Computed values

- BaSrO2, (11-20) film, about 8 Å thick ({110} on the underlying cubic axes), with Ca for the outermost Ba: HSE06@PBE electron affinity (EA) 1.3 eV
- tetragonal ordered In0.25Ga0.25Al0.5N [P-42m], neutral vacant indium site (VIn), supercell size: 32 atoms, reference: pure elements: LDA (remark: doubtful: it includes the strain energy of another functional's geometry) defect formation enthalpy ΔHf 6.7 eV
- Ni3Sn4 [C2/m], (001) surface, 10.0 Å film: PBEsol electronic density of states near the Fermi level (within about 0.2 eV) 0.577 states/eV per atom
- 2H-WS2 [P63/mmc], As substituting for S, under +2.4% of biaxial strain in the (0001) plane, 1 in 16: PBE+D3(BJ) theoretical width of the largest electronic gap close to EF 0.400 eV, theoretical HOMO-LUMO energy gap ΔEHL 0.000 eV; vs experimental value: undoped WS2 (P63/mmc): band gap 1.49 eV (scanning tunnelling spectroscopy)
- monoclinic ordered Ge0.5Si2Sn0.5C2 [Cm], substitutional aluminum on the silicon site (AlSi) (site 1 of 4), 1/12 substitution: PBE electronic density of states near the Fermi level (within about 0.4 eV) 0.059 states/eV per atom
- monoclinic Al4C3 (aluminum carbide) [C2/m], substitutional lead on the aluminum site (PbAl) (site 1 of 2), doped at 1 in 16, biaxially strained by +1.2% in the (11-20) plane: PBE+D3 (remark: doubtful: it includes the strain energy of another functional's geometry) substitution energy 5.5 eV
- In3PAsSb [Imm2], (100) surface, 4.4 Å film: HSE06 theoretical bandgap 1.7 eV
- orthorhombic ordered Ba0.5Sr0.5HfO3 [Cmmm]: SevenNet-l3i5 (machine-learned potential) formation energy -3.4 eV atom⁻¹
- orthorhombic CaH2, (010)-oriented surface, 7.1 Å thick film: r²SCAN+D3(BJ) (remark: doubtful: it includes the strain energy of another functional's geometry) surface energy per unit area 0.9 J/m²
- orthorhombic ZnSiO3 [Imm2], neutral vacant oxygen site (VO) (site 1 of 4), supercell size: 30 atoms, reference: pure elements: PBEsol defect formation enthalpy ΔHf 5.3 eV
- monoclinic Nb2Ag2N3F3 [C2]: PBEsol (remark: doubtful) ε(0) 68
- rhombohedral ordered Mg0.5Hg0.5S [R3m], (11-20)-oriented surface, 6.1 Å thick film: PBEsol+D3(BJ) electron affinity (EA) 3.8 eV